First-principles data

At the PBE0 level, CaPtAs2O8 (C2/m, monoclinic) ((001) plane strained biaxially by +1%) shows a volume of 13.3 Å³/atom.
At the DFT-HSE06 level, InLa2 (Cmcm, orthorhombic) shows a volume of 33.8 Å³/atom.
According to PET-OMat-S (machine-learned potential), GaAl2N2P (Cm) (-1.2% biaxial strain in the (100) plane) has a volume of 13.5 Å³/atom.
According to DFT-HSE06, AsTe (I4/mmm, tetragonal) has a volume of 26.9 Å³/atom.
According to PET-MAD-S 1.6 (machine-learned potential), HgCd2SSe2 (P3m1, trigonal) has a volume of 27.9 Å³/atom.
According to DFT-HSE06, ordered Ti4FeZn0.5Cd0.5 (I4/mmm, tetragonal) has a volume of 15.6 Å³/atom.
At the SCAN+rVV10 level, MoRu2Si (P4/mmm) shows a volume of 13.3 Å³/atom.
At the DFT-r2SCAN level, Al3B3P4As2 (P3m1, trigonal) shows a volume of 16.7 Å³/atom.
At the DFT-HSE06 level, HgZn2SeTe2 (Imm2) (-0.5% uniaxial strain along [010]) shows a volume of 29.0 Å³/atom.
At the DFT-HSE06 level, Ag3Au3Zn4 (C2/m, monoclinic) shows a volume of 16.2 Å³/atom.
In the lab, MgTe (P63mc) shows a volume of 32.42 Å³/atom (diffraction). According to PET-MAD-S 1.6+D3(BJ) (machine-learned potential), wurtzite magnesium telluride has a volume of 33.2 Å³/atom.
According to DFT-r2SCAN, ordered In0.75Al0.25P0.5As0.5 (Amm2, orthorhombic) has a volume of 25.6 Å³/atom.